cubic InYF6 (No. 225); PBEsol; Poisson's ratio (Hill average) 0.330
monoclinic CuMgKS2 (No. 13), at 1.5 GPa; HSE06; lowest optical phonon at the zone centre (negative if imaginary) 49.56 cm⁻¹
SrN3Br (P21/m); HSE06; calculated smallest direct gap 5.216 eV
orthorhombic VW3CN (No. 44), -1.5% (010) biaxial strain; r2SCAN; lattice constant a 4.152 Å; lattice constant b 4.277 Å; lattice constant c 7.750 Å; density 15.16 g/cm³; mean distance to the nearest neighbour 2.049 Å; shortest distance from C to its first shell of neighbours 2.060 Å
Li2TiTeO6 (Fm-3m); mBEEF; calculated smallest direct gap 2.429 eV; vs lab value: Li2TiTeO6 (Pnn2): band gap = 3.67 eV
trigonal ordered Sc0.5Ga0.5N (No. 156); GLLB-SC; calculated smallest direct gap 3.782 eV
tetragonal InZn3O4 (No. 121); SevenNet-0 (machine-learned potential); shear modulus (Hill average) 24.53 GPa; Young's modulus (Hill average) 68.59 GPa; elastic constant C11 134.7 GPa; elastic constant C12 102.0 GPa; elastic constant C13 101.0 GPa; elastic constant C33 132.7 GPa
TiPt2O6 (P-31m); PET-OMat-S (machine-learned potential); volume 10.9 Å³/atom